Within r2SCAN+D3, rock-salt PbSe in Fm-3m is found to have a heat of formation of -0.7 eV/atom. Experiment gives it a formation enthalpy of -102.9 kJ/mol (298 K).
Within rVV10, zinc-blende BP in F-43m is found to have a heat of formation of -0.4 eV/atom. Experiment gives BP (F-43m) a formation enthalpy of -115.5 kJ/mol (298 K, fluorine combustion calorimetry).
skutterudite CoP3 was studied in GGA-PBEsol, where its heat of formation equals -0.6 eV/atom. As measured, it has a formation enthalpy of -64 kcal/mol (298 K).
Within PET-OMATPES (a learned potential that was trained on r2SCAN), at its own relaxed structure and not DFT's, zinc-blende AlAs in F-43m is found to have a heat of formation of -0.6 eV/atom. Experiment gives it a formation enthalpy of -116.3 kJ/mol (cubic, 298 K).
Within revPBE+D3, Eu3S4 in I-43d is found to have a heat of formation of -2.1 eV/atom.
InSb2Se4Br in C2/m was studied in RPBE (remark: it relaxed far from the starting structure), where its heat of formation equals -0.4 eV/atom.
Within optB88-vdW, chalcopyrite CuInSe2 in I-42d is found to have a heat of formation of -0.4 eV/atom. As measured, it has a formation enthalpy of -200 kJ/mol.
Within HSE, pyrite-type MnTe2 in Pa-3 is found to have a heat of formation of -0.5 eV/atom. Experiment gives it a formation enthalpy of -123.4 kJ/mol (cubic, 298 K).